| Crystal | Space group | Theory | Remark | Result | lab value |
|---|---|---|---|---|---|
| trirutile cobalt(II) antimonate | - | r2SCAN+U | - | calculated minimum direct band gap 1.18 eV | optical gap = 1.82 eV (powder, UV-visible spectroscopy) |
| UTi2O6 | C2/m | r²SCAN | - | calculated minimum direct band gap 0.64 eV | - |
| LaKCs2Cl6 | Fm-3m, cubic | r2SCAN0 | - | calculated minimum direct band gap 7.45 eV; theoretical density 2.89 g/cm³; formation energy ΔEcp relative to the most competing phases 38 meV atom⁻¹ | - |
| CuLi5N2 | Immm, orthorhombic | HSE06 | - | calculated minimum direct band gap 1.99 eV | - |
| VLiSb2O7 | P-1, triclinic | r2SCAN+U | - | calculated minimum direct band gap 1.65 eV | - |
| Pb3C12ClF5 | P1 | HSE06 | - | calculated minimum direct band gap 0.15 eV | - |
| Be2PH | R-3m, rhombohedral | r²SCAN | - | calculated minimum direct band gap 2.83 eV | - |
| U8O19 | P63/mcm | r2SCAN+U | - | calculated minimum direct band gap 1.46 eV | - |
| ThOF2 | P21/m | HSE06 | - | calculated minimum direct band gap 7.29 eV | - |
| IrP3H6 | P-31m, trigonal | r²SCAN | - | calculated minimum direct band gap 3.41 eV | - |
| ZrBeN2 | P3m1, trigonal | r²SCAN | - | calculated minimum direct band gap 2.86 eV | - |
| M-type lutetium orthotantalate | - | HSE06 | - | calculated minimum direct band gap 5.89 eV | - |
| Lu2RbF7 | Cmmm, orthorhombic | PBE | - | calculated minimum direct band gap 6.34 eV | - |
| CsZnAs | P63/mmc | HSEsol | - | calculated minimum direct band gap 1.08 eV; theoretical density 5.07 g/cm³; formation energy ΔEcp relative to the most competing phases -61 meV atom⁻¹ | - |
| Nb2Hf4O13 | Ima2, orthorhombic | HSE06 | - | calculated minimum direct band gap 3.64 eV; theoretical density 9.23 g/cm³; formation energy ΔEcp relative to the most competing phases 62 meV atom⁻¹ | - |
| HoCs3O3 | C2/m, monoclinic | HSE06 | 4f levels left out | calculated minimum direct band gap 3.67 eV | - |
| alpha-vanadium oxysulfate | - | r2SCAN+rVV10 | - | calculated minimum direct band gap 1.48 eV | - |
| ordered Mg0.5Cd0.5Se | R3m, rhombohedral | HSE06 | - | calculated minimum direct band gap 2.31 eV | - |
| NiAs-type baria | - | r2SCANh | - | calculated minimum direct band gap 3.68 eV; theoretical density 6.23 g/cm³; formation energy ΔEcp relative to the most competing phases 17 meV atom⁻¹ | BaO (NaCl type, Fm-3m): smallest direct gap = 3.98 eV (single crystal, 2 K, direct gap at X point); BaO (cubic, Fm-3m): density = 5.992 g/cm³ (single crystal, 298 K) |
| sulvanite-type copper tantalum sulfide | - | HSE06 | - | calculated minimum direct band gap 3.43 eV | - |
| K3SiTe3 | C2/m, monoclinic | HSE06 | - | calculated minimum direct band gap 2.88 eV | - |
| KRb2BF6 | Fm-3m, cubic | HSE06 | - | calculated minimum direct band gap 8.86 eV | - |
| caesium silver bismuth bromide | Fm-3m, cubic | HSEsol | - | calculated minimum direct band gap 3.14 eV; calculated band-gap energy (incl. SOC) 1.68 eV; theoretical density 5.02 g/cm³; formation energy ΔEcp relative to the most competing phases -6 meV atom⁻¹ | band gap = 2.19 eV (elpasolite (double perovskite), powder, indirect); Cs2AgBiBr6 (Fm-3m): smallest direct gap = 2.5 eV (film, optical absorption) |
| vanadium phosphorus trisulfide | P-31m, trigonal | r2SCAN+rVV10 | - | calculated minimum direct band gap 1.80 eV | - |